DFT results

| compound | space group | method | bulk modulus K [GPa] | measured |
|---|---|---|---|---|
| Ca3Al2Si3O12 | Ia-3d | BLYP | 147 | bulk modulus = 168.4 GPa (cubic garnet, single crystal, Brillouin spectroscopy) |